PdNi₄, thin (100)-oriented layer, ~7 Å thick ({211} of the parent cubic lattice), outermost Ni replaced by Fe | N12 | net magnetic moment 0.99 μB/atom
gallium sesquioxide in P6₃/mmc, neutral interstitial argon atom, 40-atom supercell | HSEsol | computed widest gap near the Fermi level 2.963 eV | computed gap between filled and empty levels 2.963 eV; vs experimental value: undoped Ga2O3 (beta, monoclinic, C2/m): band gap 4.85 eV
WMoRh₂Co₄ in Amm2 | HSE06 | density of states within about 0.4 eV of the Fermi level 0.412 states/eV per atom | spin polarisation near the Fermi level -1.47 % | largest spin moment on one atom 1.662 μB
Ni₁₃Al₃ in Amm2, lead-for-aluminum substitution (next to 2 Al and 10 Ni), 1/6 substitution | PBEsol | substitution energy 2.82 eV
Co₂PtCu₂(110) in Immm, t_film = 8.4 Å | HSE06 (remark: doubtful: the cells may be in different spin or electronic states, so their differences needn't come from the stated change) | density of states within about 0.2 eV of the Fermi level 0.294 states/eV per atom | spin polarisation near the Fermi level -15.48 % | largest spin moment on one atom 2.064 μB
Sr2BiF2 in I4/mmm, neutral Bi vacancy, 25-atom cell, from the pure elements | OFR2 (remark: doubtful: it includes the strain energy of another functional's geometry) | formation energy 1.33 eV
CdHg₂Zn₂Se₅ in Imm2 | PBEsol | lowest optical phonon at the zone centre (negative if imaginary) 16.80 cm⁻¹
Sr₄SbTe₂Cl in I4/mmm | r2SCAN | formation energy -1.93 eV/atom
K₃Na₃Cd₃Sn₂PbS₁₂ in C2 | r2SCAN | mean distance from Sn to its 4 nearest neighbours 2.398 Å | mean distance from Pb to its 4 nearest neighbours 2.491 Å
Ti5Mo3Al4N4 in P3m1 | PET-OMat-S (machine-learned potential) | bulk modulus 165 GPa
NbWMo₃ in I4mm | r2SCAN | formation energy -0.06 eV/atom
vanadium(III) oxyfluoride in P4₁2₁2 | r2SCAN | computed widest gap near the Fermi level 0.414 eV | computed gap between filled and empty levels 0.414 eV
Cs2AsPS6 in Imm2 | MS2 | formation energy -0.69 eV/atom
AgSbSe₃(100) in C2/m, t_film = 20.4 Å | r2SCAN+SOC | work function 5.38 eV
o-LuFeO₃(100), t_film = 5.5 Å | HSE12s | computed band gap 3.45 eV; vs experimental value: bulk LuFeO3 (orthorhombic perovskite, Pnma): optical gap 2.06 eV (powder, UV-visible absorbance)
NiTi in Pnma, Mo substituting for Ti, 1 in 16 | BEEF-vdW | density of states within about 0.4 eV of the Fermi level 1.043 states/eV per atom
YBiV2O8 in I-4m2 | GW (G0W0 from r2SCAN) | computed widest gap near the Fermi level 4.730 eV | computed gap between filled and empty levels 4.730 eV; vs experimental value: Bi0.5Y0.5VO4 (alloy, I41/amd): band gap 2.7 eV (diffuse reflectance onset)
YGaF₆ in Fm-3m | BLYP (remark: doubtful: it includes the strain energy of another functional's geometry) | formation energy -3.52 eV/atom
Ti₃MoC₄ in I4/mmm | PET-OMat-S (machine-learned potential) | lowest optical phonon at the zone centre (negative if imaginary) 226.7 cm⁻¹
YSc2S3 in P-3m1, (11-20) surface, 7.4 Å film | HSE06 | computed band gap 0.00 eV
HfZrCN in P4mm, neutral vacancy on the carbon sublattice (next to 5 Hf and 1 Zr), 48-atom cell, μi = μi(pure element) | r2SCAN | formation energy 2.12 eV
2H-gold(11-20), t_film = 7.1 Å | HSE06 | computed band gap 0.00 eV; vs experimental value: bulk Au (Fm-3m): band gap 0 eV (a metal, no gap)
indium(II) telluride-II, antimony-for-indium substitution, dopant: Sb, 12.5% | HSE12s (remark: doubtful: the k-mesh, or the interpolation on it, may be too coarse) | density of states within about 0.4 eV of the Fermi level 0.402 states/eV per atom
Ti6WIr5 in Cmmm, neutral Ir vacancy (site 3 of 3), 36-atom cell | r2SCAN+SOC | density of states within about 0.4 eV of the Fermi level 0.690 states/eV per atom